Computed values

| Formula | Space group | System | Functional | Result | measured |
|---|---|---|---|---|---|
| Mn3Sn | Pm-3n | lattice fixed to that of V3Sn | PBEsol+DMFT | maximum dynamically screened moment of a d shell in the paramagnetic state 3.055 Bohr magnetons; max. instantaneous d moment 3.337 Bohr magnetons | - |
| Zn4P6N12S | I-43m | - | r2SCAN meta-GGA | a-axis lattice constant 8.168 Å; ρ 3.946 g/cm^3; mean distance to the closest neighbouring atom 1.727 Å; shortest P–neighbor distance in the first coordination shell 1.627 Å; maximum distance from P to its first-shell neighbors 1.627 Å | a = 8.204 Å (cubic), density 3.86 g/cm³ (cubic, X-ray density from lattice parameter) |
| tetragonal strontium hafnate | I4/mcm | +1.5% [110] uniaxial strain, lateral dimensions fixed | SCAN+rVV10 | calculated minimum vertical band gap 4.569 eV | SrHfO3 (Pnma): band gap 6.1 eV (film, spectroscopic ellipsometry) |
| C2HI5 | Pnma | at 1.5 GPa | HSE06+D3(BJ) | calculated E_gap 2.05 eV | - |
| TiW2Mn | P4/nmm | biaxially strained by +2.4% in the (001) plane | r2SCAN meta-GGA | cell volume per atom 15.0 Å³ per atom | - |
| ordered Si0.25Ge0.75 | I-42d | - | DFT (PBEsol) | ΔEf 0.01 eV per atom | - |
| YGa2Sb | P4/mmm | - | HSE06 hybrid DFT | electronic density of states near the Fermi level (within about 0.2 eV) 0.273 states/eV per atom | - |
| Bi2Te3-type indium(III) telluride | R-3m | at 1 GPa | HSE06+D3(BJ) | cell volume per atom 28.3 Å³ per atom | In2Te3 (F-43m) at ambient pressure: volume 35.18 Å³/atom (diffraction) |